| Crystal | Symmetry | System | Method | Remark | Result | experiment |
|---|---|---|---|---|---|---|
| WMoSe3Te | P2/m | sheet, 1 layer | PBE+D3(BJ) | - | average nearest-neighbor distance 2.563 Å; vertical distance between the top and bottom atoms 3.571 Å; a 3.343 Å; cell parameter along the b axis 5.772 Å | - |
| MoN | P63/mmc | (10-10)-oriented surface, film thickness 9.8 Å | BLYP | - | mean density of states in a window of roughly ±0.2 eV centred on E_F 0.513 states/eV per atom | - |
| VTaC2 | I41/amd | W on the Ta site (W_Ta), site fraction 1/8 | PBE | doubtful: it includes the strain energy of another functional's geometry | substitution energy 1.3 eV | - |
| Mg8S7Se | P3m1 | - | mBJ | - | theoretical widest band gap in the vicinity of the Fermi level 4.275 eV; theoretical gap between the highest occupied and lowest unoccupied levels 4.275 eV | - |
| Hf3ZrN4Cl4 | Cm | sheet, 1-layer slab | optB88-vdW | doubtful: it includes the strain energy of another functional's geometry | ΔH_f -2.2 eV/atom | - |
| Au | - | (0 0 1)-oriented surface, film thickness 12.4 Å | PBE | doubtful: it includes the strain energy of another functional's geometry | surface energy σ 0.9 J/m² | Au (fcc, Fm-3m): mean surface energy 1.4 J/m² |
| AlN | - | sheet | LDA | - | EA 2.6 eV | - |
| InAlPAs | Pmm2 | - | PBEsol | - | a 4.077 Å; cell parameter along the b axis 4.086 Å; unit-cell parameter c 17.30 Å | - |
| Ga3As2Sb | P3m1 | S substituting for Sb, 1 in 4 | PET-OMAD-S (machine-learned potential) | - | substitution energy -0.8 eV | - |
| GeSi3O8 | P2/m | - | rigid-ion Morse (force field) | - | atomic volume 9 Å³/atom | - |
| RuVF6Cl2 | Fm-3m | Fe on the Ru site (Fe_Ru), site fraction 1/4 | PBE | doubtful | spin polarization around the Fermi energy -16.15 %; maximum local spin moment 3.795 μB | - |
| SiPb | P63mc | Sb on the Pb site (Sb_Pb), site fraction 1/18 | LDA | - | mean density of states in a window of roughly ±0.4 eV centred on E_F 0.146 states/eV per atom | - |
| InGaTe5 | I-4 | - | PET-OMat-S (machine-learned potential) | - | atomic volume 36 Å³/atom | - |
| Pt2InAs | Pmn21 | - | LDA | - | a 3.696 Å; cell parameter along the b axis 6.235 Å; unit-cell parameter c 6.060 Å; mass per unit volume 13.79 g/cm^3; average nearest-neighbor distance 2.558 Å; smallest interatomic separation 2.505 Å | - |
| Al8P7As | R3m | neutral missing Al atom (v_Al) (site 4 of 8), 48 atoms per supercell | PBE | doubtful: the moment doesn't fit the electron count, so bands are partly filled on this k-mesh | cell spin magnetic moment 2.009 μB; maximum local spin moment 0.243 μB | - |
| HfTiO4 | P21/m | (0 1 0)-oriented surface, film thickness 3.6 Å | PBE | - | average nearest-neighbor distance 1.875 Å; separation of the film's two opposite outermost atomic planes 2.578 Å; smallest interatomic separation 1.807 Å | - |
| Ga3Al2P3As2 | Cm | - | GFN1-xTB (tight binding) | - | arithmetic mean of the Voigt and Reuss shear moduli 34.84 GPa; modulus of elasticity (Hill average) 88.50 GPa; Poisson's ratio (Voigt–Reuss–Hill average) 0.270; calculated Vickers hardness (empirical relation) 5.261 GPa | - |
| GeSb2Se4 | R3m | sheet, 1-layer slab | WC | doubtful | ionization energy 4.9 eV | - |
| Hf3ZrO8 | Pmm2 | N substituting for O (site 2 of 6), 6.25% N | AM05 | - | cell spin magnetic moment 1 μB; maximum local spin moment 0.492 μB | - |
| SnGe | Pmma | (1 0 0)-oriented surface, 10.8 Å film with H-terminated surfaces | LDA | doubtful: it includes the strain energy of another functional's geometry | E_surf with the bulk solid and H2 molecules as reference states 0.303 J/m² | - |
| ZrTiN | Pmn21 | - | PBE | - | Θ_D (elastic) 550.0 K | - |
| Cs2SnI6 | Fm-3m | (1 1 1)-oriented surface, film thickness 6.7 Å | HSE03 | - | EA 5.0 eV | - |
| Bi2Sb2Se3Te3 | Cm | (0 1 0)-oriented surface, film thickness 6.3 Å | PBEsol | - | ionization energy 4.7 eV | - |
| Al6AgAu | P4/mmm | - | PBE | - | mass per unit volume 5.777 g/cm^3; average nearest-neighbor distance 2.872 Å; avg. distance from Ag to its 12 NNs 2.873 Å; avg. distance from Au to its 12 NNs 2.873 Å | - |
| low quartz (SiO2) | - | (10-10)-oriented surface, film thickness 5.7 Å | PW91 | doubtful: it includes the strain energy of another functional's geometry | surface energy σ 1.9 J/m² | surface energy 1.03 J/m² (quartz, single crystal, (10-10) face, fracture surface energy, may include dissipation, double cantilever beam cleavage) |
| alpha-cristobalite-like CO2 | - | - | r²SCAN | - | a 4.027 Å; unit-cell parameter c 5.579 Å | - |
| TaMoN2 | P-6m2 | Ti on the Ta site (Ti_Ta), site fraction 1/9 | PBEsol | - | a 2.888 Å; unit-cell parameter c 5.667 Å; average distance from the dopant site to its 6 nearest neighbors 2.184 Å; ΔV/V (per-atom volumes) -0.731 % | - |
| CoNiGe2Si2 | R-3m | - | PBE | - | mean density of states in a window of roughly ±0.2 eV centred on E_F 0.204 states/eV per atom | - |
| ZrGeHf4O12 | I222 | - | r²SCAN | - | ΔE_mix vs. C222 GeHf2O6 and C222 ZrHf2O6 -0.266 meV atom⁻¹ | - |
| CdMnTe2 | Cm | neutral missing Te atom (v_Te) (next to 1 Cd and 3 Mn), 32 atoms per supercell | PBEsol | - | theoretical widest band gap in the vicinity of the Fermi level 0.779 eV; theoretical gap between the highest occupied and lowest unoccupied levels 0.779 eV | undoped CdMnTe2 (alloy, F-43m): band gap 2.1 eV (293 K, optical absorption edge) |
| diaspore-type HGaO2 | - | (0 1 0)-oriented surface, film thickness 4.5 Å | LDA | - | ionization energy 8.7 eV | - |
| HfPtSi2 | Pmn21 | (0 1 0)-oriented surface, film thickness 17.1 Å | r²SCAN | doubtful: it includes the strain energy of another functional's geometry | surface energy σ 1.9 J/m² | - |